Calculated properties

When Ga2Al2BP5 (Cm) is calculated with GGA-PBE, the cell length a is 6.522 angstrom, the b is 3.765 angstrom and the lattice constant c is 15.67 angstrom.

When half-Heusler LiCdAs (F-43m) is calculated with GGA-PBE, the cell length a is 6.329 angstrom, the density ρ is 5.089 g cm⁻³, the mean nearest-neighbor separation is 2.741 angstrom and the average nearest-neighbor distance around Cd (CN = 4) is 2.741 angstrom.

We ran GGA-PBE on rhombohedral BiAlO3 (R3c) and found that its cell length a is 5.422 angstrom, its lattice constant c is 13.46 angstrom, its density ρ is 8.255 g cm⁻³, its mean nearest-neighbor separation is 1.985 angstrom and its average nearest-neighbor distance around Bi (CN = 6) is 2.427 angstrom. Experiment gives it a = 5.375, c = 13.391 Å (powder) and a density of 8.201 g/cm³ (perovskite, from unit-cell volume).

When ordered CdS0.5Se0.25Te0.25 (R3m) is calculated with GGA-PBEsol, the cell length a is 4.268 angstrom and the lattice constant c is 41.99 angstrom.

When the Pd_{Cu} defect in Cu2NiTi3S8 (R-3m) (substituted fraction x = 1/4) is calculated with GGA-PBE, the cell length a is 7.010 angstrom, the lattice constant c is 17.54 angstrom, the average bond length at the dopant site (4 nearest neighbors) is 2.347 angstrom and the volume change per atom is 0.793 %.

We ran GGA-PBE on the Zn_{Al} defect (site 2 of 5) in WCrAl10 (P312) (substituted fraction x = 1/30) and found that its cell length a is 4.877 angstrom, its lattice constant c is 8.808 angstrom, its average bond length at the dopant site (12 nearest neighbors) is 2.791 angstrom and its volume change per atom is -0.017 %.

We ran PBE+D3(BJ) on zirconium ditelluride (P-3m1) (with -0.75% equibiaxial strain applied parallel to (0001)) and found that its cell length a is 3.846 angstrom and its lattice constant c is 6.564 angstrom. When unstrained ZrTe2 (octahedral coordination, P-3m1) is measured, a = 3.95, c = 6.63 Å.

When NbVCO (R3m) is calculated with r²SCAN, the cell length a is 3.066 angstrom, the lattice constant c is 15.34 angstrom, the density ρ is 6.856 g cm⁻³, the mean nearest-neighbor separation is 2.098 angstrom and the shortest nearest-neighbor distance is 1.984 angstrom.

When Y2Sc2InN5 (C2/m) is calculated with GGA-PBEsol, the cell length a is 10.99 angstrom, the b is 3.318 angstrom, the lattice constant c is 8.052 angstrom, the density ρ is 5.910 g cm⁻³, the mean nearest-neighbor separation is 2.272 angstrom and the angle between the a and c axes of the conventional cell is 120.0 degrees.

When a vanadium dopant on a Sn site (site 1 of 2) in ordered Sn0.75Ge0.25O2 (C2/m) (substituted fraction x = 1/12) is calculated with r²SCAN, the cell length a is 9.251 angstrom, the b is 6.222 angstrom, the lattice constant c is 4.674 angstrom, the average bond length at the dopant site (6 nearest neighbors) is 1.950 angstrom and the volume change per atom is -1.250 %.

We ran GGA-PBE on ordered Zr1.5Hf1.5N4 (Imm2) and found that its cell length a is 6.439 angstrom, its b is 6.465 angstrom and its lattice constant c is 9.125 angstrom.

When ScZnInO4 (R3m) is calculated with GGA-PBE, the cell length a is 3.437 angstrom, the lattice constant c is 26.86 angstrom, the density ρ is 5.241 g cm⁻³, the mean nearest-neighbor separation is 2.055 angstrom and the shortest nearest-neighbor distance is 1.985 angstrom.

When the Fe_{Co} defect in PdCoO2 delafossite (substituted fraction x = 1/7) is calculated with GGA-PBE, the cell length a is 2.866 angstrom, the lattice constant c is 17.85 angstrom, the average bond length at the dopant site (6 nearest neighbors) is 1.917 angstrom and the volume change per atom is 0.334 %.

We ran GGA-PBE on ordered PbS0.5Se0.5 (R-3m) and found that its cell length a is 4.318 angstrom, its lattice constant c is 21.16 angstrom, its density ρ is 7.661 g cm⁻³, its mean nearest-neighbor separation is 3.035 angstrom and its shortest nearest-neighbor distance is 3.015 angstrom.

When Ta2NbC3 (P-3m1) is calculated with GGA-PBEsol, the cell length a is 3.141 angstrom, the lattice constant c is 7.700 angstrom, the density ρ is 12.39 g cm⁻³, the mean nearest-neighbor separation is 2.216 angstrom and the shortest nearest-neighbor distance is 2.210 angstrom.

We ran r²SCAN+rVV10 on the P_{Se} defect (site 1 of 4) in NbW3Se8 (Pmm2) (6.25% P substitution) and found that its cell length a is 3.350 angstrom, its b is 12.89 angstrom, its lattice constant c is 5.801 angstrom, its average bond length at the dopant site (3 nearest neighbors) is 2.408 angstrom and its volume change per atom is -0.906 %.

We ran r²SCAN on ordered PbS0.8Se0.2 (Immm) and found that its cell length a is 4.252 angstrom, its b is 6.022 angstrom and its lattice constant c is 21.27 angstrom.

We ran rev-vdW-DF2 on the Si_{Sb} defect (site 2 of 4) in Sb2SeTe2 (Cm) (25% Si substitution) and found that its cell length a is 20.11 angstrom, its b is 4.109 angstrom, its lattice constant c is 7.127 angstrom, its average bond length at the dopant site (6 nearest neighbors) is 2.832 angstrom and its volume change per atom is -5.267 %.

We ran PBE+D3(BJ) on P substituting for S (next to 3 Ta) in TaMoS2Se2 (P3m1) (1 in 8) and found that its cell length a is 3.293 angstrom, its lattice constant c is 12.28 angstrom, its average bond length at the dopant site (3 nearest neighbors) is 2.442 angstrom and its volume change per atom is -0.124 %.

When Cd substituting for Na in NaYS2 (R-3m) (14.3% Cd) is calculated with r²SCAN, the cell length a is 3.954 angstrom, the lattice constant c is 19.84 angstrom, the average bond length at the dopant site (6 nearest neighbors) is 2.839 angstrom and the volume change per atom is -0.787 %.

We ran GGA-PBEsol on the Cr_{Cd} defect in cadmium(II) oxide (Fm-3m) (12.5% Cr substitution) and found that its cell length a is 4.649 angstrom, its average bond length at the dopant site (6 nearest neighbors) is 2.081 angstrom and its volume change per atom is -2.361 %.

When Hg substituting for Ga in InGaN2 (P-4m2) (1 in 8) is calculated with GGA-PBEsol, the cell length a is 3.377 angstrom, the lattice constant c is 4.781 angstrom, the average bond length at the dopant site (4 nearest neighbors) is 2.266 angstrom and the volume change per atom is 2.461 %.

When SnSb2Te4 (R-3m) is calculated with r²SCAN+rVV10, the cell length a is 4.338 angstrom and the lattice constant c is 42.18 angstrom. Measurements on it find a = 4.31, c = 41.7 Å (diffraction).

When the Ge_{Si} defect in orthorhombic platinum silicide (25% Ge substitution) is calculated with GGA-PBEsol, the cell length a is 5.629 angstrom, the b is 3.630 angstrom, the lattice constant c is 5.958 angstrom, the average bond length at the dopant site (8 nearest neighbors) is 2.655 angstrom and the volume change per atom is 2.196 %.

We ran GGA-PBEsol on the Zn_{Ga} defect in a sheet of ordered Ga0.5Al0.5Te (biaxially strained in plane by -0.8%, doped at 1 in 9) and found that its cell length a is 4.014 angstrom, its thickness d from the bottommost to the topmost atom is 5.159 angstrom, its average bond length at the dopant site (4 nearest neighbors) is 2.561 angstrom and its change in the in-plane area per atom is 0.000 %.

When ordered Mg0.5Zn0.5Te (P3m1) is calculated with r²SCAN, the cell length a is 4.429 angstrom, the lattice constant c is 7.326 angstrom, the density ρ is 4.602 g cm⁻³, the mean nearest-neighbor separation is 2.690 angstrom and the shortest nearest-neighbor distance is 2.656 angstrom.

When ordered In0.8Al0.2P (Cm) is calculated with r²SCAN, the cell length a is 7.122 angstrom, the b is 4.112 angstrom and the lattice constant c is 16.98 angstrom.

We ran r²SCAN on ordered W0.75Mo0.25Si2 (P2/m) and found that its cell length a is 4.516 angstrom, its b is 4.543 angstrom, its lattice constant c is 7.850 angstrom and its angle between the a and c axes of the conventional cell is 90.37 degrees.

When ordered Mg0.25Zn0.75O (P3m1) is calculated with GGA-PBEsol, the cell length a is 3.251 angstrom and the lattice constant c is 10.36 angstrom.

We ran GGA-PBEsol on hexagonal lanthana (with +1.5% equibiaxial strain applied parallel to (0001)) and found that its cell length a is 3.963 angstrom and its lattice constant c is 5.941 angstrom. Measurements on unstrained La2O3 (La2O3 type (D5_2), P-3m1) find a = 3.93, c = 6.11 Å.

When GeSn5N8 (Pm) is calculated with GGA-PBE, the cell length a is 8.701 angstrom, the b is 3.409 angstrom, the lattice constant c is 8.802 angstrom, the density ρ is 5.686 g cm⁻³, the mean nearest-neighbor separation is 1.998 angstrom and the angle between the a and c axes of the conventional cell is 119.5 degrees.

We ran GGA-PBE on Co2Ag2Al3 (Cm) and found that its cell length a is 11.48 angstrom, its b is 2.851 angstrom, its lattice constant c is 6.815 angstrom, its density ρ is 6.661 g cm⁻³, its mean nearest-neighbor separation is 2.490 angstrom and its angle between the a and c axes of the conventional cell is 112.1 degrees.